Calculated properties

PET-OMat-S (machine-learned potential) gives Cu3Au-type Mn3Ge (+2% (001) biaxial strain) an average volume per atom of 12.3 Å³ per atom.
r²SCAN predicts that Hf4CO3 [P4/mmm] has an average volume per atom of 11.9 Å³ per atom.
PBEsol predicts that CdZn3S3Te [No. 156] (under uniaxial strain of -1.5% in the [1-100] direction) has an average volume per atom of 22.5 Å³ per atom.
PBEsol gives PtPdIn [No. 12] an average volume per atom of 16.3 Å³ per atom.
optB88-vdW gives face-centered cubic palladium (under uniaxial strain of +1.6% in the [111] direction) an average volume per atom of 15.3 Å³ per atom. In experiments on unstrained Pd (Fm-3m), the volume is 14.75 Å³/atom (diffraction).
HSE06+D3(BJ) gives HfSnPtS6 [No. 156] an average volume per atom of 20.0 Å³ per atom.
LDA predicts that Cs2LiMoF6 [No. 225] has an average volume per atom of 14.8 Å³ per atom.
r²SCAN predicts that LiCuGa2Se2S2 [C2] (-2.4% biaxial strain in the (010) plane) has an average volume per atom of 20.3 Å³ per atom.
PBEsol gives AgSbF6 (silver hexafluoroantimonate(V)) [No. 148] (at 12 GPa) (remark: doubtful) an average volume per atom of 12.1 Å³ per atom. In the lab, AgSbF6 (Ia-3) at ambient pressure shows a volume of 14.93 Å³/atom (diffraction).
r²SCAN gives Ag2GaAl2 [No. 10] an average volume per atom of 17.9 Å³ per atom.
HSE06 gives Ti4Fe [No. 87] (at 3 GPa) an average volume per atom of 15.0 Å³ per atom.
r2SCAN+rVV10 gives FeSi (iron monosilicide) [No. 191] an average volume per atom of 12.8 Å³ per atom.
r²SCAN gives LaZnPO [No. 166] an average volume per atom of 18.5 Å³ per atom.
r2SCAN-L predicts that Ge3Si7 [No. 160] (-0.75% (0001) biaxial strain) has an average volume per atom of 20.5 Å³ per atom.
MACE-MPA-0 (machine-learned potential) predicts that RuPt [No. 51] has an average volume per atom of 14.6 Å³ per atom.
r2SCAN+D3(BJ)-ATM predicts that CaCuF6 [No. 148] (+1.6% (0001) biaxial strain) has an average volume per atom of 12.9 Å³ per atom.
SevenNet-l3i5+D3(BJ) (machine-learned potential) predicts that Zn2TiSnO6 [No. 146] has an average volume per atom of 10.9 Å³ per atom.
SevenNet-l3i5 (machine-learned potential) predicts that InBiS2 [C2/m] has an average volume per atom of 26.6 Å³ per atom.
SCAN gives LiTiPdGa [F-43m] an average volume per atom of 14.0 Å³ per atom.
HSEsol predicts that WGe5C6 [No. 21] (at 6 GPa) has an average volume per atom of 11.8 Å³ per atom.
HSE06 gives KAgGa2S4 [No. 121] an average volume per atom of 24.1 Å³ per atom.
PET-MAD-S 1.6 (machine-learned potential) predicts that SrMgNI [No. 164] has an average volume per atom of 22.0 Å³ per atom.
r²SCAN gives LaPd2Ga [No. 166] an average volume per atom of 20.7 Å³ per atom.
PBEsol predicts that LaAu2ZnSi2 [No. 164] has an average volume per atom of 18.6 Å³ per atom.
rev-vdW-DF2 predicts that Nb4Mo3Pt [No. 47] (+4.5% (001) biaxial strain) has an average volume per atom of 17.3 Å³ per atom.
PBEsol gives Al4GaN5 [No. 71] an average volume per atom of 8.5 Å³ per atom.
HSE06 predicts that YZrPd2Sb2 [No. 164] has an average volume per atom of 21.1 Å³ per atom.
revPBE0 gives Hf2Pt2TlSb [No. 122] an average volume per atom of 21.7 Å³ per atom.
HSE06 gives In5GaS8 [No. 82] an average volume per atom of 23.4 Å³ per atom.
TM gives Zr2PdN [No. 166] an average volume per atom of 15.6 Å³ per atom.
bond-order (force field) predicts that Cd3Se2Te [No. 156] (+3% (0001) biaxial strain) has an average volume per atom of 30.6 Å³ per atom.
PBEsol predicts that ScInW2O8 [No. 164] has an average volume per atom of 17.8 Å³ per atom.